Computed values

Task: estimate the OFR2 result for Mg₂RhAl [P6₃/mmc].
Answer: cell volume per atom 17.2 A^3/atom

Task: estimate the DFT (PBEsol) result for Cd6S3Se2Te [R3m].
Answer: cell volume per atom 27.5 A^3/atom

Q: What does hybrid DFT (HSE06) give for CsPCl₆ [F-43m]?
A: The computed VBM–CBM gap is 3.26 eV.

Task: estimate the DFT (PBEsol) result for BaSrMn4O6 [C2/m].
Answer: E_form -1.62 eV per atom

Task: estimate the hybrid DFT (HSE06) result for Au₄Ga₃Pb₃ [P3m1].
Answer: computed VBM–CBM gap 0.00 eV

Task: estimate the TASK result for GaS [R-3m] (+2.4% uniaxial strain along [11-20], other dimensions held).
Answer: directional harmonic mean hole mass ⟨1/m_h*⟩⁻¹ 0.662 m_e

Task: estimate the DFT (PBEsol) result for LiSbSe2 [R-3m].
Answer: compression modulus 43 GPa

Q: What does TM give for MgHfZrAg [P4mm]?
A: The N(E) within ~0.2 eV of E_F is 0.468 states/eV per atom and the Fermi velocity averaged over the Fermi surface is 4.464 10⁵ m/s.

Task: estimate the r2SCAN+rVV10+SOC result for Mg₄Pt₂PdZn [R-3m].
Answer: cell volume per atom 15.6 A^3/atom

Q: What does hybrid DFT (HSE06) give for Fe₆Co [R-3m]?
A: The computed VBM–CBM gap is 0.00 eV.

Q: What does hybrid DFT (HSE06) give for Ta₂CrCu [P4/mmm]?
A: The computed VBM–CBM gap is 0.00 eV.

Task: estimate the SevenNet-0 (machine-learned potential) result for Y4IrSe3 [Cmmm].
Answer: frequency of the lowest Γ-point optical mode (negative values denote imaginary frequencies) 68.07 cm^-1

Q: What does DFT (r2SCAN) give for ZrVPd2Si4 [Pmmm]?
A: The N(E) within ~0.2 eV of E_F is 0.475 states/eV per atom.

Q: What does DFT (PBEsol) give for Mn₄PtPd₂Ni₃ [P4mm]?
A: The net magnetization is 1.71 μB/atom.

Task: estimate the r2SCAN+D4 result for Ga6N3P2As [Pmm2] (remark: doubtful: it includes the strain energy of another functional's geometry).
Answer: E_form -0.37 eV per atom

Q: What does DFT (r2SCAN) give for Cr₃C₂ [Cmcm] (+3% (001) biaxial strain)?
A: The N(E) within ~0.2 eV of E_F is 0.727 states/eV per atom, the ΔE vs. the undeformed cell is 26.88 meV per atom and the mean in-plane stress (negative in compression) is 15.59 GPa.

Task: estimate the PET-OMAD-S (machine-learned potential) result for ordered AgCl₀.₅I₀.₅ [P3m1] (uniaxially strained by +1% along [11-20]).
Answer: cell volume per atom 29.5 A^3/atom

Q: What does DFT (LDA) give for ordered CuZn₀.₅Cd₀.₅GaS₃ [P1] (-2.4% (001) biaxial strain)?
A: The directional harmonic mean hole mass ⟨1/m_h*⟩⁻¹ is 0.408 m_e.

Task: estimate the r2SCAN+rVV10 result for TiMoReSe₆ [Cm] (-1.2% (010) biaxial strain).
Answer: computed VBM–CBM gap 0.00 eV

Q: What does B3PW91 give for CHCl₃ [P6₃] (P = 8 GPa)?
A: The computed lowest direct bandgap is 6.673 eV.

Task: estimate the Stillinger-Weber (force field) result for HgSe [R3m].
Answer: elastic constant C44 17.02 GPa, Hill-averaged Poisson ratio 0.337, longitudinal acoustic velocity (polycrystalline average) 3.050 km s⁻¹, aggregate shear-wave velocity V_S 1.511 km s⁻¹ and Debye temperature from elastic constants 166.0 K
As measured, HgSe (F-43m) has a Poisson's ratio of 0.361 (isotropic average of measured elastic constants) and a Debye temperature of 151 K.

Task: estimate the DFT (r2SCAN) result for ordered Ba₀.₅Sr₀.₅ZnSn [P-3m1] (-2.4% (0001) biaxial strain).
Answer: cell volume per atom 29.1 A^3/atom

Task: estimate the r2SCAN+D3(BJ)-ATM result for C₁₆H₈Br₈GaS₄Se₈ [C2/c] (uniaxially strained by -0.5% along [001]).
Answer: N(E) within ~0.4 eV of E_F 0.070 states/eV per atom

Q: What does DFT (PBEsol) give for NpCl₃ [P6₃/m]?
A: The elastic constant C44 is 30.10 GPa, the maximum local spin moment is 3.929 Bohr magnetons, the Hill-averaged Poisson ratio is 0.268, the longitudinal acoustic velocity (polycrystalline average) is 3.392 km s⁻¹, the aggregate shear-wave velocity V_S is 1.909 km s⁻¹ and the Debye temperature from elastic constants is 218.9 K.